Crystal & Space group & System & Method & Result & expt. \\
\hline
MnHg & Pm-3m & on the lattice of MnZn & MS2 & density of states within about 0.2 eV of the Fermi level 0.526 states/eV per atom; mean Fermi velocity 4.108 10⁵ m/s; spin polarisation near the Fermi level -21.72 %; largest spin moment on one atom 2.995 μB & - \\
hexagonal NaLiBa$_{6}$N$_{2}$ & No. 187 & +1% biaxial strain in the (0001) plane & MACE-MPA-0 (machine-learned potential) & volume 43.9 Å³ per atom & - \\
monoclinic In$_{2}$Ga$_{2}$AlAs$_{5}$ & No. 8 & - & HSE06@PBE & theoretical band gap 0.89 eV & - \\
tetragonal SmSbTe & No. 129 & +2.25% shear strain between [110] and [001] & PET-OMat-S (machine-learned potential) & energy relative to the unstrained cell 1.336 meV/atom; shear stress 0.652 GPa & - \\
B1 CsCl & - & - & DFT-LDA & volume 38.4 Å³ per atom & volume 43.24 Å³/atom (diffraction) \\
orthorhombic TaW$_{2}$MoSe$_{8}$ & No. 25 & - & GFN1-xTB (tight binding) & density of states within about 0.4 eV of the Fermi level 0.286 states/eV per atom; shear modulus (Hill average) 32.30 GPa; Young's modulus (Hill average) 80.71 GPa & - \\
tetragonal ZrVC$_{2}$ & No. 123 & - & PET-OMat-S (machine-learned potential) & formation energy -0.50 eV per atom & - \\
tetragonal In$_{4}$Te$_{2}$SeS & No. 119 & +3% biaxial strain in the (001) plane & GGA-PBEsol & volume 27.4 Å³ per atom & - \\